DFT results

monoclinic ordered Hf₀.₅Ti₀.₅Si₁.₅Ge₀.₅ (Cm)
functional: DFT-r2SCAN
volume per atom: 15.6 Å³/atom

GeHfO4 (P-6m2)
functional: r²SCAN+rVV10
volume per atom: 25.1 Å³/atom
experimental value: GeHfO4 (I41/a): volume 10.34 Å³/atom (diffraction)

orthorhombic CoFeB₂ (Pmn2₁), under biaxial strain of -1.5% in the (010) plane
functional: revPBE
volume per atom: 7.9 Å³/atom

CdZnTe2 (P3m1), -3% biaxial strain in the (0001) plane
functional: DFT-PBEsol
volume per atom: 29.5 Å³/atom

hexagonal ReWS₄ (P-6m2), at 2 GPa
functional: PBE+D3(BJ)
volume per atom: 16.5 Å³/atom

orthorhombic GeSi₂O₆ (C222), uniaxially strained by +3% along [010]
functional: rigid-ion Morse (force field)
volume per atom: 15.0 Å³/atom

tetragonal hafnium dioxide (HfO₂) (P4₂/nmc)
functional: DFT (LDA)
volume per atom: 10.5 Å³/atom
experimental value: HfO2 (P21/c): volume 11.53 Å³/atom (diffraction)

triclinic MnTlRbO₄ (P1)
functional: PBE+U
volume per atom: 21.4 Å³/atom

monoclinic GaInBSb₃ (Cm), uniaxially strained by +2% along [010]
functional: PET-OMat-S (machine-learned potential)
volume per atom: 27.8 Å³/atom

orthorhombic ordered W₀.₅Mo₀.₅Ge₀.₇₅Si₁.₂₅ (Amm2)
functional: DFT-PBE
volume per atom: 14.3 Å³/atom

rhombohedral FeMn₂Te₃ (R-3c), under biaxial strain of -1.5% in the (0001) plane
functional: DFT-PBEsol
volume per atom: 18.5 Å³/atom

trigonal CdGeNAs (P3m1), at 3 GPa
functional: DFT-PBE
volume per atom: 19.3 Å³/atom

rhombohedral Zn₃Mg₄O₇ (R3m), under biaxial strain of +1% in the (0001) plane
functional: DFT-PBE
volume per atom: 10.0 Å³/atom

rhombohedral GaAgOTe (R3m)
functional: DFT (LDA)
volume per atom: 17.8 Å³/atom

rhombohedral ordered K₀.₅Na₀.₅F (R-3m)
functional: DFT-PBE
volume per atom: 16.2 Å³/atom

cubic tungstic oxide (WO₃) (Pm-3m)
functional: DFT-PBEsol
volume per atom: 13.8 Å³/atom
experimental value: WO3 (P21/c): volume 13.22 Å³/atom (diffraction)